DFT results

- HfGaAl in P4/nmm, No. 129: DFT (PBEsol) resistivity times mean free path, ρλ (along c) 13.45 10⁻¹⁶ Ω m², Poisson's ratio (Hill average) 0.305, longitudinal speed of sound in a polycrystal 4.630 km/s, transverse speed of sound in a polycrystal 2.454 km/s, elastic Debye temperature 316.8 K
- ordered In0.5Al0.5Bi in P-4m2, No. 115: DFT (PBEsol) lowest optical phonon at the zone centre (negative if imaginary) 25.36 cm⁻¹
- AgNaSn2F6 in R3, No. 146: SCAN+rVV10 hole mass (harmonic mean over directions) 2.239 m_e
- ordered K0.25Rb0.75ClF in Amm2, No. 38, +1.8% [001]/[100] shear strain: MACE-MPA-0 (machine-learned potential) energy relative to the unstrained cell 0.035 meV/atom, shear stress 0.024 GPa
- 2H-silicon carbide, ε_biax = +1.5% in the (11-20) plane: GFN1-xTB (tight binding) energy relative to the unstrained cell 7.145 meV/atom, mean in-plane stress, positive in tension 6.656 GPa
- Zr2MoRh in P4/mmm, No. 123: mBEEF volume 18 Å³/atom
- BaCa2P2 in P-3m1, No. 164, uniaxial [11-20] strain of +1.5%: DFT-LDA volume 29 Å³/atom
- MnSnNi10 in C2/m, No. 12: HSEsol density of states within about 0.4 eV of the Fermi level 0.284 states/eV per atom, spin polarisation near the Fermi level -19.09 %, largest spin moment on one atom 4.011 μB
- NbTa2Ge2Si4 in C222: DFT (PBEsol) lowest optical phonon at the zone centre (negative if imaginary) 103.0 cm⁻¹, electron-phonon coupling constant λ 0.443, electrons' mean free path at 300 K 6.131 nm
- SrTaNO2 in P4mm, No. 99, in the unit cell of BaTaNO2: WC calculated band gap 1.0 eV; vs expt.: unstrained SrTaNO2 (perovskite, I4/mcm): optical gap = 2.1 eV (powder, 298 K, diffuse reflectance onset)
- C38-type manganese aluminum germanide, external pressure of 20 GPa: PBEsol+SOC density of states within about 0.2 eV of the Fermi level 0.487 states/eV per atom, largest spin moment on one atom 1.878 μB, largest orbital moment on one atom, in size 0.020 μB; vs expt.: MnAlGe (Cu2Sb type, P4/nmm) at ambient pressure: ordered moment = 1.7 μB (for Mn, M(I) site)
- ordered CuAl0.5Ga0.5O2 in P-3m1, No. 164, 1:1 superlattice: DFT (r2SCAN) mean electron effective mass 0.56 m_e
- vacancy-ordered double perovskite Rb2SnCl6 in Fm-3m, -2% uniaxial strain along [001]: r2SCAN+D3(BJ) volume 28 Å³/atom; vs expt.: unstrained Rb2SnCl6 (Fm-3m): volume = 28.94 Å³/atom (diffraction)
- YPd2Al in R-3m, No. 166: MS-B86bl (remark: doubtful: it includes the strain energy of another functional's geometry) formation energy -0.9 eV/atom
- CoPt8 in I4/mmm, No. 139: optB86b-vdW calculated band gap 0.0 eV
- YRe2Ga2C in P4/mmm, No. 123: HISS volume 15 Å³/atom